Computed values

At the r2SCAN level, ScMn₂B₂ (space group I4/mmm, no. 139) shows a net magnetic moment μ of 0.00 μB per atom.
According to r2SCAN, Ni4TeS7 (space group R3) has a net magnetic moment μ of 0.00 μB per atom.
According to r2SCAN+rVV10, K₃InBr₄ (space group Fmm2, no. 42) has a D_calc of 3.28 g/cm³ and an atomization energy per atom of 3.07 eV/atom.
At the r2SCAN+rVV10 level, YInSe2Br2 (space group Pmm2) shows a cell volume per atom of 29.3 Å3/atom.
According to r2SCAN, Fe₈N₇ (space group P4̄2m, no. 111) has a largest atomic magnetic moment of 3.10 μB, a magnetic polarization J of 0.00 T, a modulus of the electron spin polarization P(EF) of 0.0 % and a ferromagnetic stabilization energy relative to the lowest competing magnetic order of -205 meV per magnetic atom.
At the r2SCAN level, Sr₃Mn₂P₄ (space group C2/m, no. 12) shows a largest atomic magnetic moment of 3.67 μB, a magnetic polarization J of 0.00 T and a ferromagnetic stabilization energy relative to the lowest competing magnetic order of -385.1 meV per magnetic atom.
At the r2SCAN+rVV10 level, NH₄CoF₃ (space group I4/mcm, no. 140) shows a largest atomic magnetic moment of 2.56 μB, a magnetic polarization J of 0.00 T and a ferromagnetic stabilization energy relative to the lowest competing magnetic order of -61 meV per magnetic atom.
At the r2SCAN level, PtGeS (space group Pmn2₁, no. 31) shows a formation enthalpy of -0.65 eV/atom.
At the PBEsol level, CaMnNi₂P₂ (space group P3̄m1, no. 164) shows a net magnetic moment μ of 0.57 μB per atom.
According to r2SCAN+rVV10, Fe2Ga2S5 (space group R-3m) has a cell volume per atom of 18.9 Å3/atom.
At the r2SCAN level, NaCu₃Fe₄O₁₂ (space group Im3̄, no. 204) shows a formation enthalpy of -1.25 eV/atom.
According to PBE, zirconium titanate (space group I4₁/amd, no. 141) has a computed band gap Eg of 3.39 eV. Experiment gives ZrTiO4 (alloy, Pbcn) a band gap of 3.65 eV (diffuse reflectance at room temperature).